At the HSE level, tetragonal lead titanate in P4mm, no. 99 shows a computed lowest direct band-gap energy E_dir of 3.817 eV. According to GGA-PBEsol, wurtzite gallium antimonide (remark: doubtful: the gap is so narrow that the bands may be crossed or inverted) has a computed lowest direct band-gap energy E_dir of 0.076 eV. When GaSb (P63mc) is measured, the band gap is 0.84 eV (nanostructure, monochromated valence EELS onset). According to GW (G₀W₀@PBE), cubic SrTiO3 in Pm-3m (on the lattice of BaTiO3) has a computed lowest direct band-gap energy E_dir of 3.386 eV. In experiments on unstrained SrTiO3 (perovskite, Pm-3m), the smallest direct gap is 3.75 eV (ellipsometry). At the PBE0 level, trigonal CdHgSe₂ in P3m1, no. 156 shows a computed lowest direct band-gap energy E_dir of 0.926 eV. At the HSE06@PBE level, orthorhombic tantalum pentoxide in Cmmm, no. 65 (+0.5% biaxial strain in the (001) plane) shows a computed lowest direct band-gap energy E_dir of 4.569 eV. Experimentally, unstrained Ta2O5 (Amm2) has a band gap of 4.0 eV (powder, diffuse reflectance). According to GW (G₀W₀@PBE), BeZnS2 in R3m has a computed lowest direct band-gap energy E_dir of 4.652 eV. At the PBE0@PBE level, monoclinic GeSiN₂O in P2₁, no. 4 (-2% biaxial strain in the (100) plane) shows a computed lowest direct band-gap energy E_dir of 6.176 eV. At the r²SCAN level, orthorhombic Ba₂ZrTiO₆ in Pmm2, no. 25 shows a computed lowest direct band-gap energy E_dir of 3.158 eV. According to HSE, orthorhombic Hf₂TiO₆ in Immm, no. 71 has a computed lowest direct band-gap energy E_dir of 3.173 eV. According to PBE0, trigonal AlGa₂N₃ in P3̄m1, no. 164 (on the lattice of AlSc2N3) has a computed lowest direct band-gap energy E_dir of 3.498 eV. When AlGa2N3 (alloy, P63mc) is measured, the band gap is 4.09 eV (film, photoluminescence peak). According to PBE0@PBE, α-aluminum sulfide has a computed lowest direct band-gap energy E_dir of 5.024 eV. Experiment gives Al2S3 (P61) a band gap of 4.1 eV (α, 300 K). According to B3LYP, trigonal B₂NP in P3m1, no. 156 has a computed lowest direct band-gap energy E_dir of 2.579 eV. According to GGA-PBEsol, chalcopyrite zinc silicon arsenide (-3% biaxial strain in the (001) plane) has a computed lowest direct band-gap energy E_dir of 1.217 eV. Experiment gives unstrained ZnSiAs2 (chalcopyrite, I-42d) a smallest direct gap of 2.13 eV (298 K). At the HSEsol level, tetragonal Sc₃AlN₄ in P4/mmm, no. 123 shows a computed lowest direct band-gap energy E_dir of 1.084 eV. At the mBJ level, monoclinic CuMn₂SbSe₄ in Cm, no. 8 (remark: doubtful) shows a computed lowest direct band-gap energy E_dir of 0.837 eV. At the DFT-LDA level, 3R-MoS2 in R3m (+3.6% uniaxial strain along [11-20]) shows a computed lowest direct band-gap energy E_dir of 1.601 eV.